Calculated properties

Compound & Space group & Case & Theory & Remark & Result & experiment \\
\hline
TiIn & #123 & uniaxially strained by +1.5% along [100] & SevenNet-0 (machine-learned potential) & - & energy relative to the unstrained cell 0.243 meV/atom; uniaxial stress, positive in tension 0.267 GPa & - \\
scandium niobate & #119 & - & r2SCAN+rVV10 & - & calculated smallest direct gap 2.778 eV & ScNbO4 (monoclinic wolframite-type, P2/c): band gap 4.8 eV (powder, UV-vis diffuse reflectance) \\
NaLiSe & F-43m & -1.5% biaxial strain in the (001) plane & PET-OMAD-S+D3(BJ) (machine-learned potential) & - & volume 20.5 Å³ per atom & - \\
Sr$_2$TiRuO$_6$ & #87 & under biaxial strain of -3.6% in the (100) plane & DFT-PBE & doubtful & density of states within about 0.2 eV of the Fermi level 0.266 states/eV per atom; energy relative to the unstrained cell 35.36 meV/atom & - \\
GeSc$_2$SeTe$_3$ & #44 & - & DFT-PBE & - & density 5.274 g/cm³; mean distance to the nearest neighbour 2.780 Å; lattice constant a 5.810 Å; lattice constant b 5.892 Å; lattice constant c 11.48 Å; mean distance from the Sc site to its first shell of neighbours 2.897 Å & - \\
MoReS2Se2 & - & sheet, +4.5% uniaxial strain in its plane, at right angles to a shortest lattice vector & PET-MAD-S 1.6 (machine-learned potential) & - & energy relative to the unstrained cell 11.43 meV/atom; uniaxial stress, positive in tension 2.939 N/m & - \\
KMgBO$_3$ & #194 & - & MACE-MPA-0 (machine-learned potential) & - & volume 11.4 Å³ per atom & KMgBO3 (P213): volume 13.30 Å³/atom (295 K, diffraction) \\
HfNb$_2$O$_6$ & #21 & - & MACE-MPA-0 (machine-learned potential) & - & lowest optical phonon at the zone centre (negative if imaginary) 51.14 cm⁻¹ & - \\
titanium dioxide(B) & - & +3% equibiaxial strain in (001), other strain components zero & DFT-PBEsol & - & mean electron effective mass 2.50 electron masses & unstrained TiO2 (anatase, I41/amd): electron mass 1 m_e (smallest effective mass, slightly oxygen-deficient) \\
PdNi$_3$SiGe$_3$ & #6 & - & DFT-PBE & - & volume 14.2 Å³ per atom & - \\
GeSiO$_4$ & #20 & uniaxially strained by +1% along [001] & PET-OMAD-S (machine-learned potential) & - & volume 14.7 Å³ per atom & - \\
Sc4AlN5 & R-3m & - & DFT (LDA) & - & volume 10.4 Å³ per atom & - \\
Mo$_4$S$_7$Se & #156 & under 1 GPa & DFT (LDA) & - & calculated smallest direct gap 1.292 eV & - \\
MgCd$_2$Zn$_3$O$_6$ & #8 & - & mBJ & - & hole mass (harmonic mean over directions) 1.105 m_e & - \\
WReSe4 & P-6m2 & - & DFT-PBEsol & - & density of states within about 0.2 eV of the Fermi level 0.564 states/eV per atom; largest spin moment on one atom 0.000 μB & - \\
Pt$_2$Ni$_2$GeSi$_3$ & #6 & uniaxially strained by +2.4% along [001] & DFT-PBE & - & volume 14.3 Å³ per atom & - \\
Mg2GeZnS4 & P4mm & - & PET-OMAD-S (machine-learned potential) & - & volume 17.4 Å³ per atom & - \\
FeBi$_2$Se$_4$ & - & sheet & DFT (LDA) & - & net magnetic moment 0.56 μB per atom & - \\
Co5Pd2SiGe3 & P-6m2 & at 6 GPa & DFT-PBEsol & - & volume 12.5 Å³ per atom & - \\
Zr2CN & P4/mmm & - & PET-OMat-S (machine-learned potential) & - & formation energy -1.42 eV per atom & - \\
FeSb & P63/mmc & - & DFT-PBEsol & doubtful & density of states within about 0.4 eV of the Fermi level 1.293 states/eV per atom & - \\
SnGeO4 & Cmmm & +1% biaxial strain in the (001) plane & DFT-PBEsol & - & energy relative to the unstrained cell 1.932 meV/atom; mean in-plane stress, positive in tension 3.165 GPa & - \\
Ta2B & I4/mcm & - & SevenNet-l3i5 (machine-learned potential) & - & formation energy -0.52 eV per atom & - \\
Co2Ge & Pnma & +2% biaxial strain in the (010) plane, other dimensions held & DFT-PBEsol & - & mean distance to the nearest neighbour 2.366 Å; shortest distance from Co to its first shell of neighbours 2.348 Å; longest distance from Co to its first shell of neighbours 2.780 Å & - \\